DFT (r2SCAN) predicts that Cr$_3$Te$_2$Se$_2$ (C2/m) has a D$_{calc}$ of 5.908 g/cm^3, a nearest-neighbor distance averaged over all atoms of 2.621 angstrom, a unit cell dimension a of 12.62 angstrom, a b-axis length of 3.742 angstrom, a lattice parameter c of 6.833 angstrom and a lattice parameter β (conventional cell) of 97.43 deg.

DFT (r2SCAN) gives TiSi$_2$O$_6$ (C2) ([001], [010] shear strain component = +5.4%) (remark: doubtful) an average electron effective mass of 6.88 mₑ.

DFT (r2SCAN) predicts that CsCrAs2S7 (C2) (remark: not the ground state) has a magnetic moment per atom of 0.27 μB/atom.

DFT (r2SCAN) gives NiPd7B4 (Cm) a near-Fermi-level density of states (DOS, window half-width ≈ 0.4 eV) of 0.274 states/eV per atom.

WC predicts that Nb3TaMo4 (P4/mmm) has a near-Fermi-level density of states (DOS, window half-width ≈ 0.2 eV) of 0.655 states/eV per atom.

SevenNet-0 (machine-learned potential) gives MnFe3Te4 (P-42m) (remark: without LO-TO splitting) a maximum zone-center phonon frequency (no LO-TO splitting) of 188 cm⁻¹.

hybrid DFT (HSE06) gives VNbHf$_4$Se$_6$Te$_6$ (P1) a near-Fermi-level density of states (DOS, window half-width ≈ 0.4 eV) of 0.142 states/eV per atom, a spin polarization P close to the Fermi level of 23.64 % and a largest single-site spin moment (m$_{max}$) of 2.042 μ_B.

DD-PBE0 gives ZnMg$_2$BN$_3$ (P6$_3$/mmc) a calculated minimum direct band gap of 2.416 eV.

r2SCAN+rVV10 predicts that trirutile-type nickel tantalate has a magnetic moment per atom of 0.22 μB/atom.

hybrid DFT (HSE06) predicts that ZrFe$_2$PbO$_6$ (R32) has a largest single-site spin moment (m$_{max}$) of 4.003 μ_B.

hybrid DFT (HSE06) predicts that AgPt$_2$Mg$_6$ (P$\bar{3}$m1) (remark: without LO-TO splitting) has a maximum zone-center phonon frequency (no LO-TO splitting) of 315 cm⁻¹.

rVV10 gives PtTaHf$_2$S$_8$ (P3m1) a near-Fermi-level density of states (DOS, window half-width ≈ 0.4 eV) of 0.233 states/eV per atom, a G$_H$ of 27.74 GPa, an isotropic Young's modulus in the Voigt–Reuss–Hill (VRH) scheme of 68.83 GPa, an elastic stiffness coefficient c$_{11}$ of 147.5 GPa, an elastic stiffness coefficient c$_{12}$ of 35.62 GPa and an elastic stiffness coefficient c$_{13}$ of 15.36 GPa.

hybrid DFT (HSE06) predicts that Ge$_{13}$SiC$_2$ (Cm) (-1% strain applied along the [001] axis) has a calculated energy band gap of 0.00 eV.

MACE-MPA-0 (machine-learned potential) predicts that PbGe$_9$ (I$\bar{4}$m2) (under biaxial strain of +1% in the (100) plane) has an E$_{strain}$ of 1.827 meV/atom and a mean in-plane normal stress in the tension-positive convention of 1.152 GPa.

DFT (PBEsol) predicts that ordered W₀.₅Mo₀.₅PSb (Cm, No. 8) (ε_biax = +2.4% in the (001) plane, all other strains zero) has a calculated energy band gap of 0.00 eV.

DFT (PBEsol) predicts that Hg$_2$SnSTe$_2$ (P3m1) has a frequency of the lowest Γ-point optical mode (negative values denote imaginary frequencies) of 23.02 cm⁻¹.

vdW-DF2 gives the zirconium niobium rhenium sulfide Zr₂NbReS₈ (Imm2) a near-Fermi-level density of states (DOS, window half-width ≈ 0.4 eV) of 0.345 states/eV per atom.

SCAN+rVV10 gives Ti$_2$SiGeO$_8$ (I$\bar{4}$m2) an atomic volume of 10.0 Å³/atom.

DFT (PBEsol) gives wurtzite cadmium telluride (P6$_3$mc) (under biaxial strain of -1.6% in the (10$\bar{1}$0) plane) an atomic volume of 33.3 Å³/atom. Experimentally, unstrained CdTe (F-43m) has a volume of 34.01 Å³/atom (diffraction).

r2SCAN+D3(BJ) predicts that Zr$_2$HfS$_4$Se$_2$ (P$\bar{3}$m1) has a formation energy per atom of -1.78 eV atom⁻¹.

HSE06+D3 gives tetracyanoethylene (C$_6$N$_4$) (P2$_1$/c) a minimum first-shell distance around N of 1.152 angstrom and a longest N–X distance (X = first-shell neighbor) of 1.153 angstrom.

DFT (r2SCAN) predicts that Cu$_3$CoSc$_4$ (P4/mmm) has a transverse acoustic velocity v$_T$ in polycrystalline form of 2.987 km s⁻¹ and a Debye characteristic temperature from elastic data of 388.5 K.

DFT-LDA predicts that B1 cadmium oxide has a near-Fermi-level density of states (DOS, window half-width ≈ 0.4 eV) of 0.304 states/eV per atom.

DFT-LDA gives CaMn2C2 (Fddd) (spins ferromagnetic) a magnetic moment per atom of 0.28 μB/atom.